Simulation summary

Calculations on Co₉Cu₅ intermetallic (No. 156) (-0.8% (0001) biaxial strain) with MEAM (force field) yield a cell volume per atom of 11.3 A^3/atom.
Measurements on Mo (Im-3m) find a volume of 15.58 Å³/atom (diffraction). Calculations on Mo with DFT (LDA) yield a cell volume per atom of 15.2 A^3/atom.
Measurements on K (Im-3m) find a bulk modulus of 3.2 GPa (experimental value quoted from Kittel's table). With DFT-r2SCAN, we obtain for K (Im-3m) a bulk modulus B of 4 GPa.
With PET-OMat-S (machine-learned potential), we obtain for PdTeSe (No. 12) (+0.75% axial strain in the [010] direction) an energy relative to the unstrained structure of 0.288 meV per atom and a uniaxial stress (+ tensile, − compressive) of 0.570 GPa.